Calculated properties

According to GFN1-xTB (tight binding), GeSi2N4 (Pm) (-0.5% biaxial strain in the (100) plane) has a volume of 11.8 Å³ per atom. According to rev-vdW-DF2, ordered SnS0.75Se0.25Te (No. 156) has a lattice constant a of 3.927 Å, a lattice constant c of 24.62 Å, a density of 5.858 g/cm³ and a mean distance to the nearest neighbour of 2.787 Å. At the r²SCAN level, CoPtNi2Si4 (No. 6) (+2% uniaxial strain along [001]) shows a volume of 12.7 Å³ per atom. According to GGA-PBEsol, Na2NiGeO4 (No. 164) has a density of states within about 0.2 eV of the Fermi level of 0.529 states/eV per atom, a spin polarisation near the Fermi level of 27.99 % and a largest spin moment on one atom of 0.604 μB. According to GGA-PBE, a 2D sheet of MnBi2Te4 has a largest spin moment on one atom of 4.218 μB. At the GGA-PBE level, Ru (Fm-3m) shows a volume of 13.9 Å³ per atom. Experiment gives Ru (P63/mmc) a volume of 13.57 Å³/atom (diffraction). According to GGA-PBE, Hf3Mo2N5 (No. 71) (on the lattice of Hf3Ti2N5) has a mean distance to the nearest neighbour of 2.205 Å and a mean distance from the Mo site to its 6 nearest neighbours of 2.240 Å. At the BLYP level, MnRuGa2 (No. 123) (remark: doubtful: it includes the strain energy of another functional's geometry) shows an energy of formation of 0.01 eV per atom.